DFT results

rocksalt RbH [#225] | PET-OMAD-S (machine-learned potential) | atomic volume: 26 A^3/atom [experimental value: volume 27.35 Å³/atom (298 K, diffraction)]